## ScGe2SbTe5 [P3m1], under biaxial strain of +2% in the (0001) plane, other dimensions fixed
evGW0@PBEsol results
theoretical band gap Eg: 0.7 eV

## Cu2AlIn5P4S4 [I-42m]
MACE-MPA-0 (machine-learned potential) results
average volume per atom: 23 Å3/atom

## tetragonal pentaerythritol (C5H12O4)
rVV10 results
average volume per atom: 7 Å3/atom
observed: volume = 7.49 Å³/atom (15 K, diffraction)

## face-centered cubic Ir, ε_biax = +3% in the (110) plane
r²SCAN results
average volume per atom: 15 Å3/atom
observed: unstrained Ir (Fm-3m): volume = 14.15 Å³/atom (diffraction)

## Fe2PtAgNi4 [P4/mmm]
PBEsol results
polycrystalline shear modulus in the Voigt-Reuss-Hill approximation: 91.19 GPa
polycrystalline Young's modulus (Hill): 238.7 GPa
elastic stiffness coefficient c11: 290.1 GPa
elastic stiffness coefficient c12: 157.3 GPa
elastic stiffness coefficient c13: 173.9 GPa
elastic stiffness coefficient c33: 279.6 GPa

## HfZrS2 [Pmma]
SevenNet-l3i5 (machine-learned potential) results
incompressibility: 142 GPa

## Pt5Au [P-62m]
r²SCAN results
average volume per atom: 16 Å3/atom

## zinc-blende SiGe [F-43m], +2% uniaxial strain along [001]
r²SCAN results
theoretical band gap Eg: 0.6 eV
observed: Si0.5Ge0.5 (alloy, amorphous): optical gap = 1.45 eV (film, hydrogenated a-Si,Ge:H, about 50 at.% Ge, glow discharge, Tauc plot)

## CuBSSe [Cc], under 8 GPa
PBEsol results
theoretical band gap Eg: 1.1 eV

## MoRu3 [Pmm2], uniaxial [010] strain of -1%
r²SCAN results
largest Ru–ligand distance in the first coordination shell: 2.776 Å
mean transverse strain ε_trans: 0.260 %

## BiCl3 [Pmmn]
rev-vdW-DF2 results
median energy of optical transitions: 5.197 eV

## Cu2MnSbS4 [Fmm2], ↑↑↓ spin order
WC results
net magnetization: 0.2 Bohr magnetons per atom

## Ca2HgO2Cl2 [C2/m]
MACE-MPA-0+D3(BJ) (machine-learned potential) results
average volume per atom: 20 Å3/atom

## Ni5Al6 [Immm], ε_biax = +2% in the (001) plane
PBEsol results
density of states within about 0.4 eV of the Fermi energy: 0.403 states/eV per atom
E_strain: 9.219 meV atom⁻¹
mean in-plane stress (negative in compression): 5.679 GPa

## VCd12 [Im-3]
PBEsol results
average volume per atom: 21 Å3/atom

## CrCu5 [Cmmm]
PBEsol results
density of states within about 0.2 eV of the Fermi energy: 0.492 states/eV per atom
spin polarization near the Fermi level: 3.54 %
maximum spin magnetic moment on a single atom: 3.126 μB

## cubic BaPbO3 [Pm-3m]
HSE06 results
remark: doubtful: it includes the strain energy of another functional's geometry
formation enthalpy: -1.7 eV/atom

## ZnIn2GeAs4 [I-42m]
r²SCAN results
remark: doubtful: differences from other cells or methods may come from unequal k-meshes, smearings or other settings
polycrystalline shear modulus in the Voigt-Reuss-Hill approximation: 34.76 GPa
polycrystalline Young's modulus (Hill): 88.21 GPa
elastic stiffness coefficient c11: 94.20 GPa
elastic stiffness coefficient c12: 46.47 GPa
elastic stiffness coefficient c13: 48.66 GPa
elastic stiffness coefficient c33: 96.12 GPa

## Co2PtCu [P4mm]
EAM (force field) results
elastic stiffness coefficient c44: 86.53 GPa
VRH Poisson's ratio: 0.360
longitudinal acoustic velocity (polycrystalline average): 4.338 km/s
aggregate shear-wave velocity VS: 2.029 km/s
Debye temperature (elastic): 296.7 K

## TaWCo3Ni3 [Amm2]
PBEsol results
density of states within about 0.2 eV of the Fermi energy: 0.518 states/eV per atom
polycrystalline shear modulus in the Voigt-Reuss-Hill approximation: 126.5 GPa
polycrystalline Young's modulus (Hill): 329.7 GPa
VRH Poisson's ratio: 0.303
longitudinal acoustic velocity (polycrystalline average): 5.869 km/s
aggregate shear-wave velocity VS: 3.122 km/s

## InAl4P4As [I-4]
PBEsol results
average volume per atom: 22 Å3/atom

## Na2ZrTeO6 [R-3]
MACE-MPA-0 (machine-learned potential) results
lowest ω_opt(Γ) (< 0 if imaginary): 49.21 cm⁻¹

## SnZrMoS6 [P3m1]
r2SCAN+rVV10 results
formation enthalpy: -1.0 eV/atom

## K2UBr6 [Fm-3m]
PET-OMat-S (machine-learned potential) results
formation enthalpy: -1.7 eV/atom

## Fe7Pt9 [I4/mmm]
SevenNet-0 (machine-learned potential) results
remark: not the ground state
formation enthalpy: -0.2 eV/atom

## ZrCuGe [I4/mmm]
HSE06 results
density of states within about 0.2 eV of the Fermi energy: 0.222 states/eV per atom

## InCuAl2O4 [P-6m2], uniaxial [11-20] strain of -0.75%
PBEsol results
average volume per atom: 11 Å3/atom

## Mg2CdHgSeTe3 [Pm]
MACE-MPA-0 (machine-learned potential) results
formation enthalpy: -0.7 eV/atom

## FeNiCu2 [P4mm]
HSE06 results
net magnetization: 0.9 Bohr magnetons per atom

## Ni5GaSe2 [I4/mmm], ε_biax = -2% in the (001) plane
PBEsol+DMFT results
theoretical band gap Eg: 0.0 eV

## Ca3V2O7 [I4/mmm]
r²SCAN results
net magnetization: 0.2 Bohr magnetons per atom

## Ga2In2P3As [Cmm2], atomic ordering with P1 symmetry
PET-OMAD-S (machine-learned potential) results
average volume per atom: 23 Å3/atom